Simulation summary

formula  symmetry  case  theory  result  experimental value
palmierite-type strontium orthovanadate  -  +3% isotropic strain within the (0001) plane  B1WC  calculated minimum vertical band gap 5.333 eV  unstrained Sr3V2O8 (rhombohedral, R-3m): optical gap = 3.85 eV (fundamental absorption boundary, optical absorption)
trigonal cesium metaarsenite (CsAsO2)  P3_121  -  HSE  calculated minimum vertical band gap 3.583 eV; m_h* (harmonic average over directions) 0.781 m_0  -
C6H9TlF3NO  P21/c  -  optPBE-vdW  calculated minimum vertical band gap 3.417 eV  -
monoclinic C2H6Hg  P2_1/c  under +2.25% shear between [001] and [010]  HSE06+D3  calculated minimum vertical band gap 5.343 eV; elastic strain energy 0.082 meV atom⁻¹; τ_shear 0.120 GPa  -
TaO2  I41/a  -  GGA-PBEsol  calculated minimum vertical band gap 0.564 eV  TaO2 (P42/mnm): band gap = 0.3 eV (film, spectroscopic ellipsometry)
trigonal ordered In0.75Ga0.25P0.25As0.75  P3m1  -  HSE  calculated minimum vertical band gap 0.580 eV  -
orthorhombic ordered K0.5Na0.5TaO3  Amm2  at 10 gigapascals  LDA  calculated minimum vertical band gap 2.381 eV  -
SiO2  P212121  -1% biaxial strain in the (010) plane  GGA-PBEsol  calculated minimum vertical band gap 5.569 eV  unstrained SiO2 (P42/mnm): optical gap = 8.75 eV (single crystal, 290 K, optical absorption threshold)